{"formula": "Be₄Sn₄P₆BiSb", "sg": "#1", "xc": "HSE06 hybrid DFT", "V/N [A^3/atom]": 21.7}
{"formula": "BiGaO3", "sg": "Pnma", "xc": "SevenNet-0 (machine-learned potential)", "V/N [A^3/atom]": 12.1}
{"formula": "Sc₄SbS₄", "sg": "#12", "xc": "GGA-PBEsol", "V/N [A^3/atom]": 20.9}
{"formula": "GaNi₂V", "sg": "#139", "xc": "PET-OMat-S (machine-learned potential)", "remark": "doubtful: it relaxed to a cell whose proportions differ from the given one's by over 8%", "V/N [A^3/atom]": 12.1, "observed": "GaNi2V (Fm-3m): volume = 12.23 Å³/atom (diffraction)"}
{"formula": "Ta₃ZrBa₄O₁₂", "sg": "#166", "xc": "GGA-PBEsol", "V/N [A^3/atom]": 14.5}
{"formula": "MgTiN2", "sg": "R-3m", "xc": "r2SCAN meta-GGA", "V/N [A^3/atom]": 9.8}
{"formula": "ordered PbSnSe₀.₅Te₁.₅", "sg": "#65", "xc": "CAM-B3LYP", "V/N [A^3/atom]": 33.4}
{"formula": "TaTiW4Re8", "sg": "Amm2", "xc": "MACE-MPA-0 (machine-learned potential)", "V/N [A^3/atom]": 15.5}
{"formula": "Tl₂KBr₃", "sg": "#71", "xc": "r2SCAN meta-GGA", "V/N [A^3/atom]": 36.9}
{"formula": "ZrSc₃", "sg": "#187", "xc": "GGA-PBEsol", "V/N [A^3/atom]": 23.3}
{"formula": "ordered CuSn₀.₅Si₀.₅F₆", "sg": "#2", "xc": "SevenNet-l3i5 (machine-learned potential)", "V/N [A^3/atom]": 12.8}
{"formula": "B8 BaO", "xc": "r2SCAN meta-GGA", "V/N [A^3/atom]": 20.5}
{"formula": "α-TeVO₄", "sg": "#14", "xc": "r2SCAN meta-GGA", "V/N [A^3/atom]": 12.8, "observed": "volume = 12.78 Å³/atom (diffraction)"}
{"formula": "ZrTi3Te12", "sg": "Cm", "xc": "rVV10", "V/N [A^3/atom]": 29.0}
{"formula": "Cu₄Ni₃Hf₂", "sg": "#12", "xc": "SevenNet-l3i5 (machine-learned potential)", "V/N [A^3/atom]": 13.1}
{"formula": "FeY₂C₂", "sg": "#12", "xc": "PET-OMat-S (machine-learned potential)", "V/N [A^3/atom]": 15.6}
{"formula": "Cu₃CaSi₂Ge₂O₁₂", "sg": "#12", "xc": "r2SCAN+rVV10", "V/N [A^3/atom]": 8.8}
{"formula": "Pt₃Ge", "sg": "#140", "xc": "PET-OMat-S (machine-learned potential)", "V/N [A^3/atom]": 15.6}
{"formula": "AgLi₃Sc₄Se₈", "sg": "#82", "xc": "r2SCAN meta-GGA", "V/N [A^3/atom]": 21.3}
{"formula": "Ga₄PBiSb₂", "sg": "#111", "xc": "rMS-RPBEl", "V/N [A^3/atom]": 27.7}
{"formula": "CaHSBr", "sg": "#186", "xc": "r2SCAN meta-GGA", "V/N [A^3/atom]": 25.5}
{"formula": "ordered MnGaAl₀.₂₅In₀.₇₅", "sg": "#44", "xc": "MACE-MPA-0 (machine-learned potential)", "remark": "not the ground state", "V/N [A^3/atom]": 18.3}
{"formula": "TiTaNb2N4", "sg": "P4mm", "xc": "PET-OMat-S (machine-learned potential)", "V/N [A^3/atom]": 10.7}
{"formula": "Zn₄Cd₂S₂Te₃Se", "sg": "#8", "xc": "HSE06 hybrid DFT", "V/N [A^3/atom]": 26.8}